- LaMnGe in P4/nmm, No. 129: r2SCAN (remark: doubtful: it relaxed to a cell whose proportions differ from the given one's by over 8%) electronic density of states near the Fermi level (within about 0.4 eV) 0.592 states/eV per atom, spin polarisation near the Fermi level -46.15 %, max. atomic spin moment ms 4.044 μB [experiment: ordered moment 2.41 μB (for Mn, 280 K, neutron powder diffraction)]